Task: estimate the SevenNet-l3i5 (machine-learned potential) result for orthorhombic Ba3O9TaTi2 (Cmmm) (-0.5% uniaxial strain along [001]).
Answer: volume per atom 14 Å3/atom

Q: What does PBEsol give for Heusler Ag2LiSn (Fm-3m)?
A: The volume per atom is 18 Å3/atom.
As measured, Ag2LiSn (Fm-3m) has a volume of 17.90 Å³/atom (293 K, diffraction).

Task: estimate the PBEsol result for hexagonal Fe4MnNb (P-6m2) (remark: doubtful: the average over energy may be far from the value at the Fermi level itself, and can even change the other way).
Answer: density of states within about 0.4 eV of the Fermi energy 1.280 states/eV per atom

Q: What does PBE give for hcp platinum (P63/mmc)?
A: The density of states within about 0.2 eV of the Fermi energy is 1.918 states/eV per atom, the mean Fermi velocity ⟨v_F⟩ is 3.698 10⁵ m/s and the energy relative to the face-centred cubic (fcc) structure is 55.60 meV/atom.

Q: What does PBEsol give for rock-salt magnesium selenide?
A: The average high-frequency dielectric constant is 6.638, the isotropically averaged refractive index n(λ → ∞) is 2.576 and the birefringence Δn (n_e − n_o) is 0.000.
When it is measured, the electronic permittivity is 5.9 (rock salt) and the refractive index is 2.44 (rock salt, at 589 nm).

Task: estimate the LDA result for HfZrTa2S8 (P2/m) (-3% uniaxial strain along [010]).
Answer: density of states within about 0.4 eV of the Fermi energy 0.335 states/eV per atom

Task: estimate the PBEsol0 result for rhombohedral CdPbSeTe (R3m) (+0.8% uniaxial strain along [0001]).
Answer: calculated band gap 1.1 eV

Task: estimate the HSE06 result for thorium brannerite (ThTi2O6).
Answer: calculated band gap 4.6 eV